Computed values

According to r2SCAN, SbGa4As5 (I-4) has a V/N of 24.9 Å3/atom. Measurements on BaSnO3 (Pm-3m) find a volume of 13.87 Å³/atom (diffraction). According to PET-OMat-S (machine-learned potential), cubic BaSnO3 (Pm-3m) has a V/N of 14.7 Å3/atom. Experiment gives CaS (Fm-3m) a volume of 23.03 Å³/atom (diffraction). According to MACE-MPA-0+D3(BJ) (machine-learned potential), rock-salt calcium sulphide (Fm-3m) has a V/N of 22.5 Å3/atom. At the PBE level, Ge3Si3N8 (Pm) (-1.2% biaxial strain in the (100) plane) shows a V/N of 11.6 Å3/atom.